compound & symmetry & measured & functional & result \\
\hline
MnFeNiSi & F-43m & - & r2SCAN & Mn magnetic moment 3.19 μ_B; Fe magnetic moment 1.26 μ_B; Ni magnetic moment 0.64 μ_B; Si magnetic moment -0.04 μ_B \\
YbAlO3 & Pnma & - & r2SCAN & Yb magnetic moment 0.93 μ_B \\
LiBa3RuIrO9 & P63mc & - & r2SCAN & Ru magnetic moment 1.30 μ_B; Ir magnetic moment -0.98 μ_B \\
BaTcF6 & R-3 & - & r2SCAN & Tc magnetic moment 1.73 μ_B; F magnetic moment 0.07 μ_B \\
Zr6CrBi2 & P-62m & - & r2SCAN & Cr magnetic moment 2.72 μ_B \\
MnV2O4 & I41/a & ordered moment = 0.95 μB (tetragonal distorted spinel, single crystal, for V, single-crystal neutron diffraction); MnV2O4 (Fd-3m): ordered moment = 4.2 μB (for Mn, roughly, at 5 K, by neutron diffraction, on a powder) & r²SCAN+U & Mn magnetic moment 4.02 μ_B; V magnetic moment -1.51 μ_B \\
Gd(NO3)3·6H2O & P-1 & - & r²SCAN+rVV10 & Gd magnetic moment 6.88 μ_B \\
CsV(SO4)2 & P-3 & - & r²SCAN+U & V magnetic moment 1.58 μ_B \\
K2UPuN4 & P2/m & - & r2SCAN & U magnetic moment 0.12 μ_B; Pu magnetic moment 3.63 μ_B \\
NpPu3S4 & Pm-3m & - & r2SCAN & Np magnetic moment 3.72 μ_B; Pu magnetic moment 5.04 μ_B \\
ZrNi5Al4 & P4/mmm & - & r2SCAN & Zr magnetic moment 0.19 μ_B \\
HfTa3Mn4 & P4/mmm & - & r2SCAN & Hf magnetic moment -0.03 μ_B \\
Fe7Co4Ga & P-1 & - & r2SCAN & Ga magnetic moment -0.09 μ_B \\
Sr2HfRuO6 & Fm-3m & - & r2SCAN & Ru magnetic moment 1.13 μ_B; O magnetic moment 0.08 μ_B \\
CoRhTeO6 & P-31c & - & r²SCAN+U & Co magnetic moment 2.69 μ_B; Rh magnetic moment 0.43 μ_B; O magnetic moment 0.10 μ_B \\
Sr2VO(PO4)2 & Cc & - & r²SCAN+U & V magnetic moment 0.75 μ_B \\
RbAm2Cl6 & P-31m & - & r²SCAN+rVV10 & Am magnetic moment 6.15 μ_B \\
V3Fe2Ru2 & R-3m & - & r2SCAN & Fe magnetic moment 2.67 μ_B; Ru magnetic moment 0.32 μ_B \\
EuInBr3 & Cmcm & - & r²SCAN+rVV10 & Eu magnetic moment 6.88 μ_B \\
NiHfAsO6 & P42nm & - & r²SCAN+U & Ni magnetic moment 1.18 μ_B \\
BaEu2PdO5 & P4/mbm & - & r2SCAN & Eu magnetic moment 6.01 μ_B; Pd magnetic moment -0.06 μ_B \\
NiIr3 & Cmmm & - & r2SCAN & Ni magnetic moment 1.07 μ_B \\
SrLaMnRuO6 & Pc & - & r²SCAN+U & Mn magnetic moment 4.01 μ_B; Ru magnetic moment -1.41 μ_B \\
V(PO4)(OH) & C2/c & - & r²SCAN+U & V magnetic moment 0.83 μ_B \\